Simulation summary

- Al4Ga3P6As in R3m, +3.6% biaxial strain in the (0001) plane: evGW0@PBEsol computed Eg^dir 1.913 eV
- C10H2F4O2S in P-1: HSE06+D3 computed Eg^dir 4.256 eV
- scheelite-type barium tungstate, -1.2% uniaxial strain along [001]: GW (G0W0 from r2SCAN) computed Eg^dir 7.250 eV
- ordered Si0.3Ge0.7 in I-4m2, +2.4% uniaxial strain along [100]: HSE06 hybrid DFT computed Eg^dir 0.684 eV, strain energy 5.316 meV per atom, longitudinal stress in uniaxial tension (+) or compression (−) 3.409 GPa
- Na2BaSiS3Se in P1: HSE06 hybrid DFT computed Eg^dir 3.755 eV, median optical excitation energy 7.563 eV
- ordered Ga0.5Al0.5P0.25As0.75 in P3m1, +2% uniaxial strain along [0001]: SCAN computed Eg^dir 1.341 eV
- BeNa2GeP2 in P3m1: SCAN computed Eg^dir 2.003 eV
- Ag2SrSeTe in P3m1, +3% biaxial strain in the (10-10) plane: HSE06 hybrid DFT computed Eg^dir 1.006 eV, strain energy 10.90 meV per atom, mean in-plane stress σ∥ (positive = tensile) 2.072 GPa
- ordered Ga0.8Al0.2As0.2P0.8 in Imm2, +2.25% shear strain between [100] and [010]: AM05 computed Eg^dir 1.407 eV
- RhLiCs2F6 in Fm-3m, on the lattice of Rb2LiRhF6: HSE06 hybrid DFT computed Eg^dir 4.462 eV, median optical excitation energy 14.77 eV
- CsNa2SbSe4 in I-42m: r2SCAN meta-GGA computed Eg^dir 1.980 eV
- Zn2PbSrCl8 in I-4, on the lattice of SrCaZn2Cl8: DFT (PBEsol) computed Eg^dir 4.290 eV
- Si2H2Cl4 in P21/c, +0.5% uniaxial strain along [001]: HSE06 hybrid DFT computed Eg^dir 5.796 eV
- BYNO (Ba2YNbO6) in Fm-3m, +2.4% biaxial strain in the (001) plane, other dimensions held: r2SCAN meta-GGA computed Eg^dir 3.355 eV [expt.: unstrained Ba2YNbO6 (Fm-3m): band gap 3.8 eV (powder, diffuse reflectance)]
- carbon disulfide (CS2) in Pa-3: MGGAC computed Eg^dir 3.809 eV
- In2Te3 in Fmm2: r2SCAN+D3(BJ) (remark: doubtful: the gap is so narrow that the bands may be crossed or inverted) computed Eg^dir 0.547 eV [expt.: In2Te3 (F-43m): smallest direct gap 1.14 eV (298 K)]